First-principles data

SrIn2As2 [P63/mmc], -2.4% uniaxial strain along [11-20]; HSE06; calculated smallest direct gap: 0.375 eV
Ga2AlInAsBi3 [Cm, #8], uniaxial strain ∥ [010]: +2%; PBE; calculated band gap: 0.0 eV
ZnO (zinc monoxide) [F-43m, #216], -4.5% (110) biaxial strain; LDA; calculated band gap: 0.9 eV; vs expt.: unstrained ZnO (zinc blende, F-43m): band gap 3.27 eV
WMn3O6 [P-1, #2]; r2SCAN; largest spin moment on one atom: 4.510 μB; vs expt.: WMn3O6 (Ni3TeO6-type, R3): ordered moment 4.2 μB (for Mn, 5 K, neutron powder diffraction)